First-principles data

compound, symmetry, system, method, remark, calculated energy gap [eV], experimental value
Sc2InN3, P-3m1, -, GGA-PBE, -, 1.02, -
NbSi5C3Ge3, P3m1, -, rev-vdW-DF2, -, 0.00, -
LaYAl2O6, I-42m, +2% (100) biaxial strain, r2SCAN+D3(BJ), -, 3.99, -
WMoS2Se2, P3m1, -, GW (G₀W₀@LDA), doubtful, 1.12, "WMoS2Se2 (alloy, P63/mmc): optical gap = 1.74 eV (nanostructure, UV-Vis absorbance)"
Ru5Pt3Ag2, Cmmm, +1.5% uniaxial strain along [100], GGA-PBE, -, 0.00, -
CuPt-ordered InAlP2, -, uniaxial [11-20] strain of +1.5%, HSE06@PBE, -, 2.02, "In0.5Al0.5P (zincblende random alloy, F-43m): smallest direct gap = 2.6 eV (film, low-temperature optical absorption)"
BaSrCa2Sn2, Pmn2_1, +1.8% shear deformation between [001] and [100], GGA-PBEsol, -, 0.24, -
IrRh, Pmmm, uniaxial [001] strain of -1.5%, GGA-PBE, -, 0.00, -